Calculated properties

PbSe2 (Pa-3) by PBEsol (remark: without LO-TO splitting) → top optical phonon 264 cm⁻¹
Mg2SiGeSb4 (I-4) by r2SCAN+rVV10 → volume 30 Å³ per atom
Ag2P2O7 (C2/m), +3.38% shear, axes [001] and [010] by r2SCAN (remark: doubtful: the gap is so narrow that the bands may be crossed or inverted) → calculated smallest direct gap 0.227 eV
BiSAt (P21/m) by LDA → bulk modulus 19 GPa
Zr4PdAg (I422) by HSE06 → calculated band gap 0.0 eV
In3Al2N5 (R3m) by DD-r2SCANH → calculated smallest direct gap 1.547 eV [measured: Al0.40In0.60N (alloy, P63mc): optical gap = 2.3 eV (film, 298 K, apparent gap, high residual carrier concentration, optical transmittance)]
V3Mn6AlGa2 (Immm) by r2SCAN+rVV10 (remark: doubtful) → density of states within about 0.4 eV of the Fermi level 0.461 states/eV per atom, spin polarisation near the Fermi level 7.22 %, largest spin moment on one atom 3.418 μB
Hf2ZrAl3 (Cmmm) by HSE06 → calculated band gap 0.0 eV
Nb2MnRu (Fm-3m) by r2SCAN → energy of formation -0.1 eV per atom
MgBeZn2S4 (P3m1) by SevenNet-0 (machine-learned potential) → lowest optical phonon at the zone centre (negative if imaginary) 57.90 cm⁻¹
Li2SnO3 (Cmc21) by HSE06 → calculated band gap 3.8 eV
CdI2-type HfSe2, (0001) plane strained biaxially by -2.4% by rVV10 → volume 25 Å³ per atom
MgAg2SiSSe3 (Cm) by PBEsol (remark: without LO-TO splitting) → top optical phonon 462 cm⁻¹
Zr4ZnGa (I422) by HISS → density of states within about 0.2 eV of the Fermi level 0.622 states/eV per atom
TaRu5Si4 (P4/mmm) by optB88-vdW (remark: doubtful) → density of states within about 0.2 eV of the Fermi level 0.369 states/eV per atom
CaHgBr2 (R-3m) by r2SCAN (remark: without LO-TO splitting) → top optical phonon 233 cm⁻¹
Mo3Rh2Co (P-6m2) by PET-OMat-S (machine-learned potential) → lowest optical phonon at the zone centre (negative if imaginary) 69.50 cm⁻¹
ZrRuPtZn (Pmmm) by HISS → calculated band gap 0.0 eV
BaRuAs (P4/nmm), (001) plane strained biaxially by +2% by r2SCAN → lowest optical phonon at the zone centre (negative if imaginary) 62.01 cm⁻¹
Yb2ScInO (P4/mmm) by r2SCAN+rVV10 → volume 20 Å³ per atom
eta-Hf3N2 (R-3m), at 4.5 GPa by rMS-RPBEl → calculated band gap 0.0 eV
Ti3Mo (P4/nmm) by MACE-MPA-0 (machine-learned potential) → volume 17 Å³ per atom
Cs2K2ZnP2 (R-3m), +1.5% biaxial strain parallel to (11-20), zero out-of-plane strain by HSE06 → calculated band gap 1.5 eV
GaAl3P3Sb (Pmm2) by r2SCAN → lowest optical phonon at the zone centre (negative if imaginary) 72.58 cm⁻¹
SnGeSi2O8 (Immm) by PBEsol → energy of formation -2.2 eV per atom
NbV2Rh3 (P4/mmm) by r2SCAN → resistivity times mean free path, ρλ (along c) 7.983 10⁻¹⁶ Ω m²
Hf4PtAg (P4/mmm) by HISS → bulk modulus 137 GPa
Pt3Au6ZnHg2 (Cmm2) by HSE06 → density of states within about 0.4 eV of the Fermi level 0.251 states/eV per atom
Al2Cu (I41/amd) by r2SCAN → volume 15 Å³ per atom [measured: Al2Cu (I4/mcm): volume = 14.96 Å³/atom (diffraction)]
ZrVCu2Ge4 (P4mm), using the NbVCu2Ge4 cell parameters by PBEsol → resistivity from phonons at 300 K (in the basal plane) 24.05 μΩ cm, resistivity from phonons at 300 K (along c) 56.52 μΩ cm, electron-phonon coupling constant λ 0.185, electrons' mean free path at 300 K 11.89 nm
CoAl3 (P4/mmm) by HISS → density of states within about 0.2 eV of the Fermi level 0.282 states/eV per atom, mean Fermi velocity 8.416 10⁵ m/s, elastic constant C11 292.8 GPa, elastic constant C12 54.60 GPa, elastic constant C13 50.37 GPa, elastic constant C33 180.1 GPa
Mg2NiAg (Fm-3m), using the Mg2PtAg cell parameters by HSE06 → net moment 0.0 μB per atom